First-principles data

Calculations on URh2Si2 (I4/mmm) (+3.6% biaxial strain in the (110) plane, other dimensions held) with HSE06 yield a computed bandgap of 0.00 eV.
Calculations on MgHfNbAg (P4mm, tetragonal) with PBEsol (remark: without LO-TO splitting) yield a highest phonon wavenumber at q = 0 (without LO–TO splitting) of 245 cm⁻¹.
With HSE06+D3, we obtain for SrAt2 (P-3m1, trigonal) (on the lattice of CaAt2) a B0 of 16 GPa.
Calculations on chalcopyrite CuAlS2 with PBEsol+D3(BJ) yield a computed lowest direct band-gap energy E_dir of 1.665 eV. Measurements on CuAlS2 (I-42d) find a band gap of 3.55 eV (as the free exciton's energy, at 10 or 77 K, by photoluminescence, on a single crystal).
With EAM (force field), we obtain for Ag7Cu (I4/mmm) (remark: without LO-TO splitting) a highest phonon wavenumber at q = 0 (without LO–TO splitting) of 181 cm⁻¹.
With PET-OMat-S (machine-learned potential), we obtain for PbHg5S6 (P3m1) a cell volume per atom of 28.4 Å³ per atom.
With DSH, we obtain for InAlP2 (P3m1, trigonal) a computed lowest direct band-gap energy E_dir of 2.523 eV. In the lab, In0.5Al0.5P (zincblende random alloy, F-43m) shows a smallest direct gap of 2.6 eV (film, low-temperature optical absorption).
Calculations on W2Ru5Ni (Amm2, orthorhombic) (+2% biaxial strain in the (001) plane, other dimensions held) with r²SCAN (remark: doubtful: the average over energy may be far from the value at the Fermi level itself, and can even change the other way) yield a near-Fermi-level density of states (DOS, window half-width ≈ 0.2 eV) of 0.682 states/eV per atom.